DFT results

[HSE06 hybrid DFT] GaGe₂SbTe₆ (space group P-31c, trigonal): theoretical direct band gap = 1.17 eV
[HSE06 hybrid DFT] CrAl₃Mg₂S₈ (space group R-3m, rhombohedral): theoretical direct band gap = 3.09 eV
[HSE06 hybrid DFT] GeSiSe₃ (space group C2/m, monoclinic): theoretical direct band gap = 1.57 eV, theoretical band gap in the presence of spin-orbit coupling = 1.54 eV
[HSE06 hybrid DFT] orthorhombic germanium monosulfide (space group Pnma, orthorhombic): theoretical direct band gap = 0.67 eV, theoretical band gap in the presence of spin-orbit coupling = 0.33 eV [experiment: smallest direct gap = 1.6 eV (single crystal, room-temperature absorption), band gap = 1.65 eV (orthorhombic, direct)]
[HSE06 hybrid DFT] baddeleyite-type titanium dioxide: theoretical direct band gap = 4.02 eV, D_calc = 4.61 g/cm³ [experiment: density = 4.72 g/cm³ (akaogiite); TiO2 (anatase, I41/amd): smallest direct gap = 3.5 eV]
[r²SCANh] Be2GeS4 (space group I-42m): theoretical direct band gap = 3.86 eV, D_calc = 2.96 g/cm³, energy above the lowest-energy combination of other phases = 39 meV/atom
[r²SCAN+rVV10] In2SnTe (space group I-42d): theoretical direct band gap = 0.12 eV
[HSE06 hybrid DFT] CdSbAs (space group Pna2₁, orthorhombic): theoretical direct band gap = 1.13 eV